* Mo$_{2}$W$_{2}$TaC$_{5}$ (P3m1, #156): DFT (PBEsol) density of states within about 0.2 eV of the Fermi level 0.290 states/eV per atom
* TiGe$_{2}$O$_{6}$ (C2, #5): DFT (PBEsol) density 3.499 g/cm³, mean distance to the nearest neighbour 1.754 Å, lattice constant a 9.530 Å, lattice constant b 4.983 Å, lattice constant c 5.780 Å, β of the conventional cell 91.51 °
* VLaSe$_{4}$ (P-6m2, #187): r²SCAN+rVV10 energy of formation -0.95 eV/atom
* AlB$_{5}$N$_{6}$ (R32, #155), biaxially strained by +2% in the (0001) plane: PBE0@PBE calculated band gap 5.79 eV
* ordered Sn$_{0.125}$Ge$_{0.125}$Si$_{0.75}$ (R3m, #160): GFN1-xTB (tight binding) volume 23.2 Å³/atom
* In3GaAlN5 (Cm): SevenNet-l3i5 (machine-learned potential) volume 14.0 Å³/atom
* V$_{3}$Ge (Pm-3m, #221), in the unit cell of Nb$_{3}$Ge: DFT (PBEsol) mean distance to the nearest neighbour 2.865 Å, mean distance from the V site to its 12 nearest neighbours 2.865 Å
* AuBiPF (P3m1): LDA (VWN) density of states within about 0.2 eV of the Fermi level 0.518 states/eV per atom, mean Fermi velocity 5.241 10⁵ m/s
* columbite-type SnO$_{2}$: PET-OMat-S+D3(BJ) (machine-learned potential) volume 12.2 Å³/atom; vs experimental value: SnO2 (P42/mnm): volume 11.91 Å³/atom (diffraction)
* SnHgCu$_{2}$Se$_{4}$ (I-4, #82), biaxially strained by -1% in the (001) plane: SevenNet-l3i5 (machine-learned potential) volume 25.4 Å³/atom; vs experimental value: unstrained SnHgCu2Se4 (I-42m): volume 24.25 Å³/atom (diffraction)
* ordered K$_{0.5}$Na$_{0.5}$F (R-3m, #166): PBE+D3(BJ) (remark: without LO-TO splitting) top optical phonon 289 cm-1
* PdSb (P6$_{3}$/mmc, #194), starting prototype: wurtzite: DFT (PBEsol) energy of formation -0.14 eV/atom
* WTiO$_{5}$ (Pmc2$_{1}$, #26), biaxially strained by -1% in the (001) plane: DFT (PBE) (remark: doubtful) hole mass (harmonic mean over directions) 3.762 m_e
* Ta$_{2}$ScYO$_{8}$ (I-4, #82): MACE-MPA-0 (machine-learned potential) (remark: without LO-TO splitting) top optical phonon 781 cm-1
* hcp Cu: EAM (force field) volume 11.9 Å³/atom; vs experimental value: Cu (Fm-3m): volume 11.81 Å³/atom (diffraction)
* alpha-Mg, biaxially strained by +2% in the (0001) plane: DFT (PBE) (remark: without LO-TO splitting) top optical phonon 261 cm-1; vs experimental value: unstrained Mg (hcp, P63/mmc): highest zone-centre phonon 7.23 THz (290 K, Γ3+ mode, from force-constant fit to measured phonon data)